Calculated properties

CuSbTe2 (copper antimony ditelluride) (space group Pmn2_1) | PBE+D3(BJ) | volume: 24.3 Å³/atom
platinum nickel silicide (PtNi3Si4) (space group Amm2) | MACE-MPA-0 (machine-learned potential) | volume: 12.3 Å³/atom
ordered Mg0.5Zn0.5O (space group Pm) | MACE-MPA-0+D3(BJ) (machine-learned potential) | volume: 12.0 Å³/atom
SnO (stannous oxide) (space group Pmn2_1), [001] axis strained uniaxially by -2% | PBE+D3(BJ) | volume: 18.5 Å³/atom; vs measured: unstrained SnO (P4/nmm): volume = 17.46 Å³/atom (diffraction)
fluorite calcium difluoride | MS2 | volume: 13.6 Å³/atom; vs measured: volume = 13.59 Å³/atom (diffraction)
ordered CuIn0.5Ga0.5Se2 (space group C2) | MACE-MPA-0 (machine-learned potential) | volume: 24.0 Å³/atom
ordered MoS1.5Se0.5 (space group P-6m2) | GFN1-xTB (tight binding) (remark: doubtful: it relaxed to a cell whose proportions differ from the given one's by over 8%) | volume: 18.5 Å³/atom
ordered Si0.5Ge0.5 (space group Pmm2) | DFT (PBEsol) | volume: 21.5 Å³/atom
GaP (gallium(III) phosphide) (space group P6_3/mmc) | MACE-MPA-0 (machine-learned potential) | volume: 17.1 Å³/atom; vs measured: GaP (F-43m): volume = 20.24 Å³/atom (diffraction)
K3Ag3Bi2 intermetallic (space group P-6m2) | r2SCAN meta-GGA | volume: 31.7 Å³/atom
ordered WGe0.6Si1.4 (space group Fmm2), biaxially strained by +0.75% in the (001) plane | DFT (PBE) | volume: 14.4 Å³/atom
ordered Sc0.5Ga0.25Al0.25N (space group P3m1), biaxially strained by +0.8% in the (0001) plane | DFT (PBEsol) | volume: 12.6 Å³/atom